First-principles data

Compound; Case; Method; Lattice constant a [Å]; Lattice constant b [Å]; Lattice constant c [Å]; Density [g/cm³]; Mean distance to the nearest neighbour [Å]; Shortest distance from Ti to its first shell of neighbours [Å]; experiment
h-Al2Ti; under uniaxial strain of +2.25% in the [001] direction; PBE; 3.910; 12.10; 4.096; 3.491; 2.728; 2.722; "Al2Ti (Cmmm): a = 3.959, b = 12.094 Å (diffraction, on the paper's own axes); unstrained Al2Ti (I41/amd): density 3.512 g/cm³ (X-ray density)"